Simulation summary

[HSE06+D3] In7GaTe3Se5 (P3m1), +3% equibiaxial strain in (0001): volume = 33.1 A^3/atom
[PBEsol] VNi2Ga (P21/m): volume = 11.7 A^3/atom [observed: VNi2Ga (Fm-3m): volume = 12.23 Å³/atom (diffraction)]
[r²SCAN] C14 TiCr2 (P63/mmc), -2% biaxial strain in the (0001) plane: volume = 13.0 A^3/atom [observed: unstrained TiCr2 (P63/mmc): volume = 14.05 Å³/atom (diffraction)]
[HSE06+D3] C3I3As3 (R-3c), 3 GPa: volume = 25.6 A^3/atom
[PET-OMat-S (machine-learned potential)] InGa2AlAs4 (Pm), uniaxially strained by +0.75% along [100]: volume = 25.3 A^3/atom
[r²SCAN] Tl2CrF6 (P-3m1) (remark: doubtful: the run may have ended in a false, metastable or unconverged electronic or spin state): volume = 15.4 A^3/atom
[MACE-MPA-0 (machine-learned potential)] Mn4PAs3 (Pm), +3.6% uniaxial strain along [001]: volume = 13.9 A^3/atom
[PET-MAD-S 1.6+D3(BJ) (machine-learned potential)] Fr2SnH6 (P-3m1): volume = 20.6 A^3/atom
[r²SCAN] Nb4Mn4Ni4Al3Ga (P-43m): volume = 13.2 A^3/atom
[HSE06] LaMnNP (P4/nmm), ferromagnetic (110) planes stacked antiferromagnetically: volume = 15.9 A^3/atom
[r²SCAN] TaNb3As2P2 (Cm): volume = 16.7 A^3/atom
[r²SCAN] Lu2Mo2C3 (C2/m): volume = 14.1 A^3/atom
[PBEsol] SnZnGe2O6 (R3), R3 order with 42% unlike pairs: volume = 13.9 A^3/atom
[rev-vdW-DF2] Ti2Pt3S4Se6 (P3m1), 8 GPa: volume = 18.1 A^3/atom
[r²SCAN] Pd6PTe2 (I4mm): volume = 18.3 A^3/atom
[PBEsol] PtNi (P213): volume = 13.2 A^3/atom
[r²SCAN] Pd6AlSb (Amm2): volume = 15.3 A^3/atom
[HSE06] zinc tungsten oxide (ZnWO4) (P1): volume = 11.8 A^3/atom [observed: ZnWO4 (P2/c): volume = 11.03 Å³/atom (diffraction)]
[rev-vdW-DF2] Ga4Se3S (Cm): volume = 24.1 A^3/atom
[PBEsol] Ti3PtSi4 (Pm), -0.75% uniaxial strain along [001]: volume = 14.4 A^3/atom
[PBEsol] TaMoIr2Co4 (Cmmm), uniaxially strained by -0.75% along [001]: volume = 12.4 A^3/atom
[PBEsol] PbAl2ZrO6 (Amm2): volume = 11.2 A^3/atom
[TM] Sr2CaMgCl8 (Cmmm), -1% equibiaxial strain in (100): volume = 28.2 A^3/atom
[HSEsol] Mg2HfGa (P4/mmm): volume = 18.7 A^3/atom